Calculated properties

According to BLYP, Rh2In2Sn (P-3m1) (+1.5% biaxial strain in the (0001) plane) has a volume of 21.8 A^3/atom. According to DFT-r2SCAN, MnNi3Ga2 (P-3m1, trigonal) ((0001) in-plane biaxial strain of +1.5%) has a magnetic moment per atom of 0.78 μB/atom. At the r2SCAN+SOC level, HfTi2C2 (Immm, orthorhombic) shows a DOS within ~0.4 eV of EF of 0.475 states/eV per atom. At the rVV10 level, Sn3Ge3Se2Te4 (Cm, monoclinic) (at 1.5 GPa) shows a volume of 28.9 A^3/atom. At the DFT-r2SCAN level, LiIrS2 (R-3m, rhombohedral) (remark: without LO-TO splitting) shows an ω_max(Γ) of 342 1/cm. According to DFT-r2SCAN, In2AlP3 (P-3m1, trigonal) ((0001) in-plane biaxial strain of -2%) has a lattice parameter a of 3.706 angstrom, a unit cell dimension c of 9.445 angstrom, a volumetric mass density of 5.165 g/cm³, an average nearest-neighbor distance ⟨dNN⟩ of 2.622 angstrom, a shortest bond length from Al to its first coordination sphere of 2.544 angstrom and a longest Al bond length in the first coordination shell of 2.544 angstrom. At the TASK level, MgHfIr2 (Fm-3m, cubic) (in the MgTiIr2 lattice) shows a DOS within ~0.2 eV of EF of 0.047 states/eV per atom. At the DFT-PBEsol level, BaAg2SiS3Se (Cm, monoclinic) shows a direction-averaged hole mass mh (harmonic mean) of 0.455 m0. At the r2SCAN+D3(BJ)-ATM level, SrCdSSe (R3m) (remark: without LO-TO splitting) shows an ω_max(Γ) of 227 1/cm. At the optB86b-vdW level, Hf2SnS2Se4 (P3m1) (+3% biaxial strain in the (0001) plane, other dimensions held) shows a strain-induced change in total energy of 18.57 meV/atom and a mean in-plane normal stress in the tension-positive convention of 3.900 GPa. According to DFT-PBEsol, NaGaSe2 (I-42d) has a lowest zone-centre optic mode frequency (negative when imaginary) of 50.56 1/cm, a mean electronic dielectric constant ε∞ of 5.634 and a zero-frequency electronic refractive index (directional average) of 2.374. At the GAM level, In4Sb3Se (I-42m, tetragonal) shows a DOS within ~0.4 eV of EF of 0.299 states/eV per atom. At the DFT-r2SCAN level, SrSc2Se4 (Fd-3m, cubic) shows a me* of 0.67 m0. At the DFT-r2SCAN level, RbNaAuBi (Ama2) shows a lattice parameter a of 6.748 angstrom, a b-axis length of 7.602 angstrom, a unit cell dimension c of 10.60 angstrom, a volumetric mass density of 6.281 g/cm³ and an average nearest-neighbor distance ⟨dNN⟩ of 3.060 angstrom. According to AM05, SrMgAu2 (P4/mmm, tetragonal) has a lowest zone-centre optic mode frequency (negative when imaginary) of 63.53 1/cm. According to PET-OMat-S (machine-learned potential), KNaCaSn (F-43m) has a volume of 31.5 A^3/atom. According to DFT-HSE06, SrZrPt2Zn2 (P-3m1, trigonal) (remark: without LO-TO splitting) has an ω_max(Γ) of 205 1/cm. At the SevenNet-0 (machine-learned potential) level, CaPtGe (Imm2, orthorhombic) (at 1.5 GPa) (remark: without LO-TO splitting) shows an ω_max(Γ) of 200 1/cm. According to DFT-PBEsol, BaSnTe2 (R-3m) has a volume of 36.6 A^3/atom. At the r2SCAN+D3(BJ) level, w-boron nitride shows a volume of 5.9 A^3/atom. In the lab, BN (F-43m) shows a volume of 5.91 Å³/atom (diffraction). According to DFT-PBEsol, In3Ga5P2As6 (R3m, rhombohedral) (at 2 GPa) has a volume of 23.3 A^3/atom. According to DFT-r2SCAN, Hf4PtPd (P4/mmm, tetragonal) has a bulk resistivity × MFP, c direction of 14.64 10⁻¹⁶ Ω m². According to SG4, La2Cl3I3 (P-6, hexagonal) has a mean electronic dielectric constant ε∞ of 5.061, a zero-frequency electronic refractive index (directional average) of 2.250 and a ne − no of 0.055. According to DFT-HSE06, Hf4PtCu (P4/mmm, tetragonal) has a lowest zone-centre optic mode frequency (negative when imaginary) of 56.67 1/cm.